O3 Sb1 Tl1 in R-3 by GGA-PBEsol → calculated density 6.995 g/cm^3, average nearest-neighbor distance 2.115 Å, lattice parameter a 5.356 Å, c-axis length 21.45 Å, Tl-site bond length averaged over the 6 nearest neighbours 3.080 Å [experiment: a = 5.315, c = 21.514 Å (powder, X-ray diffraction)]